crystal; space group; case; theory; remark; result; experimental value
WNb2Cr3N6; Cmmm; -; PET-OMat-S (machine-learned potential); -; V/N 9.9 Å3/atom; -
CrMo6WN8; Pm; -; PBE; -; DOS near E_F (about ±0.4 eV) 0.456 states/eV per atom; -
β-Si3N4; P63/m; -; HSE06@PBE; -; calculated band gap 5.79 eV; Si3N4 (amorphous): band gap 5.0 eV (298 K)
PtSe2; -; isolated sheet, uniaxial ΔL/L_0 = +2.4% along the in-plane direction orthogonal to a shortest lattice vector; HSE06; -; E_vac − E_CBM 4.26 eV; -
zincblende AlAs; F-43m; -; PBEsol; -; directional harmonic mean hole mass ⟨1/m_h*⟩⁻¹ 0.218 m₀; -
vacancy-ordered double perovskite HfCs2Cl6; -; -; PBE; -; "crystallographic density D_x 3.529 g/cc; average distance from each atom to its closest neighbor 2.761 Å; unit-cell edge length a 10.73 Å; mean bond length between the Hf site and its 6 nearest neighbours 2.464 Å"; density 3.9 g/cm³ (single crystal), a = 10.299 Å (12 K, powder X-ray diffraction)
OsMg2H6; Fm-3m; -; r2SCAN; -; calculated band gap 3.78 eV; -
ZnCdTe2; R3m; -2.25% biaxial strain in (0001), no Poisson relaxation; HSE06@PBE; -; calculated smallest direct gap 1.822 eV; -
GeSiO4; P2/m; -; PBEsol; -; "crystallographic density D_x 5.281 g/cc; average distance from each atom to its closest neighbor 1.809 Å"; -
Hf2SSe3; P3m1; -0.5% biaxial strain in the (0001) plane; PBE+D3(BJ); -; ε_zz (z normal to the (0001) plane) 0.193 %; -
ZrHfN2; P-6m2; -; PET-MAD-S 1.6 (machine-learned potential); -; configurational energy (P3m1 ordering taken as zero) 3.325 meV atom⁻¹; -
NbN; P63mc; -; BLYP; -; "DOS near E_F (about ±0.2 eV) 0.315 states/eV per atom; average band velocity magnitude at E_F 3.132 10⁵ m/s"; -
ilmenite-type SnMgO3; R-3; at p = 2.5 GPa; PBEsol; -; directional harmonic mean hole mass ⟨1/m_h*⟩⁻¹ 1.855 m₀; -
Ga2GeSiO7; Cm; -; r²SCAN+D3(BJ); doubtful: it includes the strain energy of another functional's geometry; E_f -2.19 eV/atom; -
Ca3SeTe2; P-6m2; -; PET-OMat-S (machine-learned potential); -; incompressibility 39 GPa; -
AlGaB2N4; P3m1; -; PBE; -; calculated smallest direct gap 2.938 eV; -
Ni2PCl; P-4m2; (110) biaxial strain, ε = +0.8%; PBE; -; ε_zz (z normal to the (110) plane) -1.372 %; -
Co3Cu2; C2/m; +1.6% biaxial strain in the (100) plane; PBEsol; -; V/N 11.0 Å3/atom; -
Ag2Sb8O21; C2/m; -; SevenNet-l3i5 (machine-learned potential); -; E_f -1.06 eV/atom; -
face-centered cubic Mo; -; -; PBEsol; -; "average distance from each atom to its closest neighbor 2.802 Å; unit-cell edge length a 3.963 Å; mean bond length between the Mo site and its 12 nearest neighbours 2.802 Å"; -
PbMgCdSn2S5; Fmm2; I4mm order with 40% unlike pairs; PBE; -; "unit-cell edge length a 5.758 Å; lattice parameter b 5.780 Å; c 28.32 Å; crystallographic density D_x 5.227 g/cc; average distance from each atom to its closest neighbor 2.679 Å"; -
TiHfSr2O6; P4/mmm; +3% biaxial strain in (001), no Poisson relaxation; PBE; -; "energy relative to the unstrained structure 27.01 meV atom⁻¹; mean in-plane stress (negative in compression) 10.35 GPa"; -
ZrHfN2O; Cm; +4.5% biaxial strain in (010), no Poisson relaxation; MACE-MPA-0 (machine-learned potential); -; "energy relative to the unstrained structure 62.41 meV atom⁻¹; mean in-plane stress (negative in compression) 15.76 GPa"; -
NiCoRuSi6; I4mm; at p = 3 GPa; r2SCAN; -; "unit-cell edge length a 3.751 Å; c 16.82 Å; crystallographic density D_x 5.433 g/cc; average distance from each atom to its closest neighbor 2.307 Å; shortest center-to-vertex distance in the Co coordination polyhedron 2.274 Å; longest center-to-vertex distance in the Co coordination polyhedron 2.300 Å"; -